How well do first-principles methods describe C4H4ClN3 (Cmce)?

Volume. Calculations give 10.35 Å³/atom with r2SCAN+rVV10. Experiment gives 11.19 Å³/atom (293 K, diffraction).